Simulation summary

With r²SCAN+U, we obtain for NiMnO2(OH)2 (space group P21) a formation energy per atom of -1.42 eV/atom.
Calculations on Bi7Te4S3 (space group R3m) with DFT (r2SCAN) yield a net spin moment of 0.00 μB per atom.
Calculations on GdPt5 (space group F-43m) with DFT (r2SCAN) yield a formation energy per atom of -0.65 eV/atom.
With r²SCAN+rVV10, we obtain for Bi3Tl2CsTe6 (space group P-3m1) a ρ_calc of 7.32 g/cm3, an energy relative to the most stable decomposition products of 1 meV atom⁻¹ and a cohesive energy of 2.82 eV/atom.
With DFT (r2SCAN), we obtain for Pd2RhV (space group Cmcm) a max. atomic moment of 0.70 μ_B, a J_s of 0.05 T and an absolute value of the spin polarization at E_F of 59 %.
Calculations on BiSrO2I (space group Cmcm) with r²SCAN+rVV10 yield a ρ_calc of 6.64 g/cm3, an energy relative to the most stable decomposition products of -102 meV atom⁻¹ and a cohesive energy of 4.36 eV/atom.
Calculations on CuEr2Si3 (space group Fmmm) with DFT (PBE) (remark: 4f moments left out) yield a net spin moment of 0.00 μB per atom.
Calculations on MoCrF6 (space group Fm-3m) with DFT (PBE) yield a ρ_calc of 3.49 g/cm3 and a cohesive energy of 4.60 eV/atom.
Calculations on CuAg4TlSe3 (space group Aem2) with DFT (r2SCAN) yield a cell volume per atom of 21.4 A^3/atom.
Calculations on NiO2 (space group Pnnm) with DFT (PBE) yield a compression modulus of 202 GPa.
Calculations on TaU2C3 (space group P-6m2) with DFT (r2SCAN) yield a cell volume per atom of 13.4 A^3/atom.
Calculations on Na2SrCoP2O8 (space group P2_1/c) with DFT (r2SCAN) yield a calculated electronic band gap of 1.76 eV.
With r²SCAN+D4, we obtain for IrBiS (space group P2_13) a ρ_calc of 12.29 g/cm3 and an energy relative to the most stable decomposition products of -44 meV atom⁻¹. When it is measured, the density is 12.41 g/cm³ (pyrite type, 298 K, ordered, X-ray density).
With r²SCAN+rVV10, we obtain for BeP2O6 (space group C2/c) a net spin moment of 0.00 μB per atom.
With r²SCAN+rVV10, we obtain for Y6C2I7 (space group C2/m) a calculated electronic band gap of 0.00 eV.
Calculations on Zn4Ni2Ca13 (space group Immm) with DFT (r2SCAN) yield a cell volume per atom of 31.9 A^3/atom.
Calculations on NiCO3 (space group R-3c) with B3LYP yield a calculated smallest direct band-gap energy E_g,dir of 5.19 eV and a ρ_calc of 4.25 g/cm3. Experimentally, it has a density of 4.39 g/cm³ (anhydrous).
With DFT (r2SCAN), we obtain for Ru2ScB2 (space group I4/mmm) a cell volume per atom of 13.4 A^3/atom.
With DFT (r2SCAN), we obtain for Bi2Pt2Li3Na (space group Amm2) a formation energy per atom of -0.49 eV/atom.
Calculations on Li2MnTeSe (space group I212121) with a study of an altermagnet's splitting in HSE06 (with r²SCAN's k-mesh correction) (remark: from a coarse k-mesh) yield a mean altermagnetic spin-splitting energy calculated with the HSE06 hybrid functional of 0.096 eV.
With DFT (r2SCAN), we obtain for Hf2CN (space group Fd-3m) a formation energy per atom of -1.56 eV/atom.
With DFT (r2SCAN), we obtain for Co2TaGa (space group Fm-3m) a max. atomic moment of 1.16 μ_B, a J_s of 0.45 T, an absolute value of the spin polarization at E_F of 100 % and an energy by which FM order is favored over the best competing order of 130 meV per magnetic atom.
With DFT (r2SCAN), we obtain for VWPt2 (space group Pmm2) a compression modulus of 291 GPa.
Calculations on Mg9Bi8 (space group R-3m) with r²SCAN+rVV10 yield a cell volume per atom of 28.3 A^3/atom.
With DFT (r2SCAN), we obtain for KB3O5 (space group C2/c) a formation energy per atom of -2.56 eV/atom. In the lab, K2B6O10 (phase not stated) shows a formation enthalpy of -1107.4 kcal/mol (polycrystal, 298 K, solution calorimetry).
With DFT (r2SCAN), we obtain for AlMg2LiF8 (space group Cmm2) a cell volume per atom of 10.2 A^3/atom.
With r²SCAN+rVV10, we obtain for YPbCl5 (space group C2/c) a calculated electronic band gap of 4.34 eV.
Calculations on Lu2CaO4 (space group R-3m) with DFT (r2SCAN) yield a cell volume per atom of 13.1 A^3/atom. When Lu2CaO4 (Pnma) is measured, the volume is 13.29 Å³/atom (diffraction).
Calculations on Cs2KOsO4(O2) (space group Imm2) with DFT (r2SCAN) yield a formation energy per atom of -1.38 eV/atom.
Calculations on TlI7 (space group Pbam) with r²SCAN+rVV10 yield a ρ_calc of 5.54 g/cm3 and a cohesive energy of 1.73 eV/atom.
Calculations on TaVC2 (space group R-3m) with DFT (r2SCAN) yield a Ta d-band centre (occupied states only) of -5.37 eV.
Calculations on CoTaGe (space group Pnma) with DFT (PBE) yield a ρ_calc of 12.26 g/cm3, an energy relative to the most stable decomposition products of -110 meV atom⁻¹, a cohesive energy of 6.05 eV/atom and a density of states at the Fermi energy of 0.25 per eV per atom.